Calculated properties

When unstrained CuPS3 (P42/mnm) is measured, a = 5.256, c = 15.066 Å (X-ray diffraction). At the DFT (r2SCAN) level, CuPS3 (P4_2/mnm) (+2.4% [001] uniaxial strain) shows a lattice parameter a of 5.251 Å, a length of lattice vector c of 15.26 Å, a volumetric mass density of 3.011 g/cm^3, an average distance from each atom to its closest neighbor of 2.099 Å, a shortest S–X distance (X in the first shell) of 2.025 Å and a longest center-to-vertex distance in the S coordination polyhedron of 2.291 Å.

As measured, PdS2 (orthorhombic, Pbca) has a density of 4.71 g/cm³. At the r²SCAN+D3(BJ) level, 1T-PdS2 shows a lattice parameter a of 3.556 Å, a length of lattice vector c of 4.766 Å, a volumetric mass density of 5.428 g/cm^3, an average distance from each atom to its closest neighbor of 2.392 Å and an average distance between S and its 3 nearest neighbours of 2.392 Å.

In experiments on HfO2 (phase not stated), the density is 10.1 g/cm³. According to DFT-PBEsol, t-HfO2 has a lattice parameter a of 3.552 Å, a length of lattice vector c of 5.131 Å, a volumetric mass density of 10.80 g/cm^3, an average distance from each atom to its closest neighbor of 2.057 Å and an average distance between Hf and its 4 nearest neighbours of 2.057 Å.

At the DFT (r2SCAN) level, MgRh5 (R32) (at 6 GPa) shows a lattice parameter a of 4.685 Å, a length of lattice vector c of 12.95 Å, a volumetric mass density of 10.91 g/cm^3, an average distance from each atom to its closest neighbor of 2.634 Å, a shortest Mg–X distance (X in the first shell) of 2.665 Å and a longest center-to-vertex distance in the Mg coordination polyhedron of 2.705 Å.

According to hybrid DFT (HSE06), Cd3ZnS2Te2 (P3m1) (at 3 GPa) has a lattice parameter a of 4.242 Å, a length of lattice vector c of 13.95 Å, a volumetric mass density of 5.516 g/cm^3, an average distance from each atom to its closest neighbor of 2.509 Å, a shortest Te–X distance (X in the first shell) of 2.613 Å and a longest center-to-vertex distance in the Te coordination polyhedron of 2.790 Å.

According to DFT (r2SCAN), Ga2AlN3 (I-4m2) has a lattice parameter a of 3.156 Å, a length of lattice vector c of 13.35 Å, a volumetric mass density of 5.205 g/cm^3, an average distance from each atom to its closest neighbor of 1.921 Å, a shortest Al–X distance (X in the first shell) of 1.894 Å and a longest center-to-vertex distance in the Al coordination polyhedron of 1.894 Å.

According to DFT (r2SCAN), MgZn4O5 (R3m) has a lattice parameter a of 3.223 Å, a length of lattice vector c of 39.36 Å, a volumetric mass density of 5.147 g/cm^3 and an average distance from each atom to its closest neighbor of 1.969 Å.

According to DFT (r2SCAN), Rb4I3BrF4 (Amm2) (+1.5% [001] uniaxial strain) has a lattice parameter a of 5.825 Å, a b of 5.822 Å, a length of lattice vector c of 21.09 Å, a volumetric mass density of 4.080 g/cm^3, an average distance from each atom to its closest neighbor of 2.657 Å and a shortest F–X distance (X in the first shell) of 2.471 Å.